Calculated properties

| Crystal | Symmetry | Case | Functional | Remark | Result | experiment |
|---|---|---|---|---|---|---|
| C15 TiCo2 | - | +2% equibiaxial strain in (110) | HSE12 | - | volume per atom 11.8 Å^3/atom | unstrained TiCo2 (Fd-3m): volume = 12.55 Å³/atom (diffraction) |
| Si3Te4 | R-3m, No. 166 | - | LDA | doubtful | density of electronic states g(E) within roughly 0.2 eV on either side of the Fermi level 0.418 states/eV per atom | - |